TiPtAu (P4/nmm), (101) surface, 9.3 Å film; TM; density of states within about 0.2 eV of the Fermi level 0.705 states/eV per atom
(100)-oriented Ni2CoMoSi5 surface (I-4m2), 7.5 Å thick film; r2SCAN; density of states within about 0.2 eV of the Fermi level 0.472 states/eV per atom
(001)-oriented MoW5V6 surface (Immm), 12.9 Å thick film; PBEsol; density of states within about 0.2 eV of the Fermi level 0.881 states/eV per atom
plutonium monoantimonide (Fm-3m); optB86b-vdW; density of states within about 0.2 eV of the Fermi level 3.642 states/eV per atom; mean Fermi velocity 0.759 10⁵ m/s; spin polarisation near the Fermi level 97.78 %; largest spin moment on one atom 5.003 μB; vs experimental value: ordered moment 0.75 μB (single crystal, for Pu, neutron diffraction)
Ta5Rh4Pd (P4/mmm), (110) surface, 8.0 Å film; HSE06; density of states within about 0.2 eV of the Fermi level 0.760 states/eV per atom
Sc2CuGe2 (C2/m), (010) surface, 4.0 Å film; rev-vdW-DF2; density of states within about 0.2 eV of the Fermi level 0.664 states/eV per atom
CaNbBi2O8 (Cmmm), (010) surface, 7.1 Å film; HSE06; density of states within about 0.2 eV of the Fermi level 0.150 states/eV per atom
Mn2Pd3Au6 (C2/m), (001) surface, 9.8 Å film; optB86b-vdW; density of states within about 0.2 eV of the Fermi level 0.413 states/eV per atom; spin polarisation near the Fermi level -19.29 %; largest spin moment on one atom 4.010 μB
(110)-oriented In3AuTi4 surface (P4/mmm), 10.4 Å thick film; r2SCAN+SOC; density of states within about 0.2 eV of the Fermi level 1.069 states/eV per atom
(110)-oriented Cu4Pt2La3 surface (C2/m), 7.9 Å thick film; r2SCAN; density of states within about 0.2 eV of the Fermi level 0.587 states/eV per atom
(100)-oriented Mn2YGeSi surface (I4mm), 3.9 Å thick film; PBEsol (remark: doubtful); density of states within about 0.2 eV of the Fermi level 0.773 states/eV per atom
PtCa2P, (010) film, with a thickness of about 9 Å, orientation given in the ordered crystal's own axes; optB88-vdW; density of states within about 0.2 eV of the Fermi level 0.530 states/eV per atom
(100)-oriented Al4Pu surface (Imma), 4.4 Å thick film; r2SCAN (remark: not the ground state); density of states within about 0.2 eV of the Fermi level 0.805 states/eV per atom; spin polarisation near the Fermi level 33.44 %; largest spin moment on one atom 5.416 μB
BaMgAg2In (I-4m2), (100) surface, 4.5 Å film; GAM (remark: doubtful); density of states within about 0.2 eV of the Fermi level 0.451 states/eV per atom
ScTi4Rh5 (P4/mmm), (110) surface, 8.4 Å film; PBEsol; density of states within about 0.2 eV of the Fermi level 0.829 states/eV per atom
ordered Hf0.75Ti0.25P, (11-20) film, ca. 7 Å thick; WC; density of states within about 0.2 eV of the Fermi level 0.599 states/eV per atom
(11-20)-oriented HfSc3C2S2 surface (P3m1), 5.1 Å thick film; HISS (remark: doubtful); density of states within about 0.2 eV of the Fermi level 0.303 states/eV per atom
(110)-oriented full-Heusler SnNiRh2 surface, 6.5 Å thick film; HSE12; density of states within about 0.2 eV of the Fermi level 0.190 states/eV per atom; spin polarisation near the Fermi level 51.91 %; largest spin moment on one atom 1.468 μB
(100)-oriented Ni3Ta2 surface (P4/nmm), 9.4 Å thick film; r2SCAN+SOC; density of states within about 0.2 eV of the Fermi level 0.771 states/eV per atom
Al3PdSr, (100) film, ≈13 Å thick, Al → Ga substitution at the outermost Al sites; PBEsol (remark: doubtful); density of states within about 0.2 eV of the Fermi level 0.510 states/eV per atom
CaZn2Al2 (I4/mmm), (100) surface, 6.1 Å film; HISS; density of states within about 0.2 eV of the Fermi level 0.506 states/eV per atom
(110)-oriented ZnRhIrSi surface (F-43m), 6.3 Å thick film; r2SCAN+D3(BJ)+SOC (remark: doubtful); density of states within about 0.2 eV of the Fermi level 0.443 states/eV per atom
Ag2Nb3 (I4/mmm); WC; density of states within about 0.2 eV of the Fermi level 0.670 states/eV per atom
(110)-oriented V3C surface (Cmcm), 8.4 Å thick film; optPBE-vdW; density of states within about 0.2 eV of the Fermi level 0.795 states/eV per atom